r2SCAN+rVV10 predicts that Cd2SnGeP4 in I-4 has an average volume per atom of 23.7 Å³/atom.
hybrid DFT (HSE06) gives InAl11O17 in P63/mmc an average volume per atom of 10.7 Å³/atom.
DFT (r2SCAN) gives Zr3CBi in Cmcm an average volume per atom of 19.5 Å³/atom.
DFT (r2SCAN) predicts that KBaYB6O12 in R3 has an average volume per atom of 12.5 Å³/atom.
DFT (r2SCAN) predicts that Ba3TeO4Br2 in Amm2 has an average volume per atom of 24.3 Å³/atom.
DFT (r2SCAN) gives Zr3Ni4As4 in Immm an average volume per atom of 15.2 Å³/atom.
hybrid DFT (HSE06) predicts that CdBe2Te3 in Cmc21 has an average volume per atom of 25.9 Å³/atom.
r2SCAN+rVV10 predicts that geikielite (MgTiO3) in R-3 has an average volume per atom of 10.2 Å³/atom. When it is measured, the volume is 10.26 Å³/atom (diffraction).
r2SCAN+rVV10 predicts that Sc4TeS2 in R-3m has an average volume per atom of 20.8 Å³/atom.
DFT (r2SCAN) predicts that Ta6Si5 in Ibam has an average volume per atom of 15.5 Å³/atom.
DFT (r2SCAN) gives Ag8Sn3 in C2/m an average volume per atom of 19.1 Å³/atom.
hybrid DFT (HSE06) predicts that Na2ZnSi3O8 in P21 has an average volume per atom of 12.9 Å³/atom. When it is measured, the volume is 12.84 Å³/atom (diffraction).